Simulation summary

monoclinic ordered TiTa0.5Nb0.5O4 [Pm] was studied in DFT-PBEsol (remark: doubtful), where its DOS near EF (about ±0.4 eV) equals 0.458 states/eV per atom. Within PBE+D3, the (11-20) surface of In3Ga2P3As2 [R3m] (6.1 Å film) is found to have an IP of 5.17 eV. Within DFT-PBEsol, a (100)-oriented tetragonal ScAu2 surface [I4/mmm] (3.5 Å thick layer) is found to have a surface formation energy of 1.70 J/m². rhombohedral Bi2Se3 was studied in r²SCAN+D3(BJ) (remark: doubtful: it includes the strain energy of another functional's geometry), where its formation energy per atom equals -0.44 eV per atom. As measured, it has a formation enthalpy of -139.6 kJ/mol (powder, 298 K, EMF of concentration cells). tetragonal Li2KAgF4 [I-4] was studied in DFT-PBE, where its bulk modulus equals 36 GPa. Within DFT-PBEsol, the C(N) defect in tetragonal Cu2NF [P-4m2] (x_C = 25%) is found to have a DOS near EF (about ±0.4 eV) of 0.312 states/eV per atom. A neutral In-on-Al antisite (site 4 of 5) in InAl5As6 [P3m1] (48-atom cell) was studied in HSE06@PBE, where its computed widest band gap in the vicinity of the Fermi level equals 1.638 eV and its computed energy of the lowest unoccupied state relative to the highest occupied state equals 1.638 eV. Within DFT-PBEsol, triclinic Ta5NbO15 [P1] is found to have a formation energy per atom of -2.82 eV per atom.